DFT (PBEsol) gives Al3B2P5O20 (I-4, #82) (compare: mixture) a PBEsol equilibrium volume of 12.95 Å³/atom and an E_f (PBEsol) of -2.540 eV per atom.
DFT (PBEsol) gives Pt2Si (I4/mmm, #139) (compare: elements) a PBEsol equilibrium volume of 15.29 Å³/atom and an E_f (PBEsol) of -0.749 eV per atom. In the lab, it shows a volume of 15.49 Å³/atom (diffraction) and a formation enthalpy of -190 kJ/mol, or -0.64 eV/atom (298.15 K, calorimetry).
DFT (PBEsol) predicts that Hf7O8N4 (P1, #1) (compare: mixture) has a PBEsol equilibrium volume of 11.79 Å³/atom and an E_f (PBEsol) of -2.862 eV per atom.
DFT (PBEsol) predicts that AuRb (Pm-3m, #221) (compare: elements) has a PBEsol equilibrium volume of 32.56 Å³/atom and an E_f (PBEsol) of -0.102 eV per atom. Measurements on it find a volume of 34.41 Å³/atom (293 K, diffraction).
DFT (PBEsol) predicts that InHf2NbO8 (P1) (compare: mixture) has a PBEsol equilibrium volume of 11.48 Å³/atom and an E_f (PBEsol) of -2.904 eV per atom.
DFT (PBEsol) gives La2NaPS2 (P-3m1, #164) (compare: mixture) a PBEsol equilibrium volume of 25.49 Å³/atom and an E_f (PBEsol) of -1.755 eV per atom.
DFT (PBEsol) gives rhombohedral perovskite GaLaO3 (compare: mixture) a PBEsol equilibrium volume of 11.69 Å³/atom and an E_f (PBEsol) of -2.768 eV per atom. Measurements on it find a volume of 11.91 Å³/atom (diffraction).
DFT (PBEsol) predicts that Sr2Hf2Ta2O11 (P-1) (compare: mixture) has a PBEsol equilibrium volume of 12.53 Å³/atom and an E_f (PBEsol) of -3.256 eV per atom.
DFT (PBEsol) predicts that BaGe6 (R-3c) (compare: mixture) has a PBEsol equilibrium volume of 24.64 Å³/atom and an E_f (PBEsol) of -0.148 eV per atom. Experimentally, BaGe6 (Cmcm) has a volume of 22.73 Å³/atom (293 K, diffraction).
DFT (PBEsol) gives Na6Si2O8 (P1, #1) (compare: mixture) a PBEsol equilibrium volume of 12.43 Å³/atom and an E_f (PBEsol) of -2.019 eV per atom.
DFT (PBEsol) predicts that W2NaO6 (P4/mmm, #123) (compare: elements) has a PBEsol equilibrium volume of 12.52 Å³/atom and an E_f (PBEsol) of -2.234 eV per atom.
DFT (PBEsol) predicts that PtLaGe (I41md, #109) (compare: elements) has a PBEsol equilibrium volume of 22.42 Å³/atom and an E_f (PBEsol) of -1.089 eV per atom.